DFT results

Formula; Space group; Case; measured; Method; Remark; Calculated electronic band gap [eV]
HfTa₅N₆; P6̄m2; cell parameters taken from HfZr₅N₆; -; r2SCAN+SOC; -; 0.00
InBiCl₆; P312; -; -; MN12-SX; -; 3.65
Sr₂RuGa; R3m; -; -; WC+SOC; -; 0.00
CoPt₃Al₄; R3; under 1.5 GPa; -; HSE06 hybrid DFT; -; 0.00
SrO₂; Cmcm; -; -; GW (G0W0 from HSE06); -; 5.75
Ag₂WS₄; I4̄2m; [100] axis strained uniaxially by +2%; -; HSE06 hybrid DFT; -; 1.97
hexagonal diamond Si; -; (101̄0) biaxial strain, ε = +3%; unstrained Si (4-layer polytype, P63/mmc): band gap = 1.2 eV (optical transmission); B3LYP; -; 1.34
MnCo2Ge; Fm-3m; -3% biaxial strain in the (001) plane; unstrained MnCo2Ge (L21 Heusler, Fm-3m): band gap = 0 eV (metallic, no gap); HSE06 hybrid DFT; -; 0.00
LiSrCuCl₆; P312; -; -; HISS; -; 2.01
CdSe; Fm3̄m; (001) biaxial strain, ε = +1%; unstrained CdSe (phase not stated): band gap = 1.73 eV (bulk (large) crystals); HSE12; doubtful; 0.76
IrRhAgGa; F-43m; -; -; HSE06 hybrid DFT; -; 0.00
SiSn; P6̄m2; under 1.5 GPa; -; GGA-PBEsol; doubtful: the gap is so narrow that the bands may be crossed or inverted; 0.12
NaBiHf2O6; Imm2; +2% uniaxial strain along [001]; -; GW (G0W0 from r2SCAN); -; 4.49
orthorhombic perovskite YInO₃; -; under 6 GPa; YInO3 (P63cm) at ambient pressure: band gap = 3.8 eV (powder, diffuse reflectance edge); r2SCAN+D3(BJ)-ATM; -; 3.70
Li₂CdI₄; P4̄2m; (001) biaxial strain, ε = -1.2%; -; HSE06 hybrid DFT; -; 3.64
BaLaAgS3; Cmcm; -; -; GGA-PBEsol; -; 1.71
SrGeF₆; R3̄; -; -; HSEsol+SOC; -; 8.90
SrPt₂ZnAl; I4̄m2; -; -; rev-vdW-DF2; -; 0.00
LiHgBiF6; P3; +1% uniaxial strain along [0001], other dimensions held; -; HISS; -; 5.49
ScAgSe2; R3m; +3% uniaxial strain along [0001]; -; GGA-PBEsol; -; 0.55
Tl₃VSe₄; I4̄3m; -; -; DFT-LDA; -; 1.42
CaLaPd₂As₂; P3̄m1; [112̄0] axis strained uniaxially by +1.2%; -; HSE06 hybrid DFT; -; 0.00
In₅SnSb₃Te; P1; -; -; HSE06 hybrid DFT; -; 0.27
AlB2-type HfB2; P6/mmm; +2.25% biaxial strain in the (10-10) plane, other dimensions held; unstrained HfB2 (P6/mmm): band gap = 0 eV (a metal, no gap); r2SCAN meta-GGA; -; 0.00
Ni3Ag3O4; R-3m; -; -; HSE06 hybrid DFT; doubtful: the cell isn't fully relaxed; 0.00
Li₃AgCl₄; R3m; -; -; BLYP; -; 2.84
LaPdCuZn; R3m; -; -; HSE06 hybrid DFT; -; 0.00
CaPd₂PAs; I4mm; -; -; r2SCAN meta-GGA; -; 0.00
YAuGe; P6₃mc; -; band gap = 0 eV (a metal, no gap); DFT-LDA; -; 0.00
MoGeC₂; P3m1; cell parameters taken from MoSiC₂; -; HSE06 hybrid DFT; -; 0.00
InAl₄P₅; R3m; (0001) biaxial strain, ε = +0.5%; -; HSE06 hybrid DFT; -; 1.85
Al2SSe2; Imm2; -; -; PBEsol+D4; -; 1.95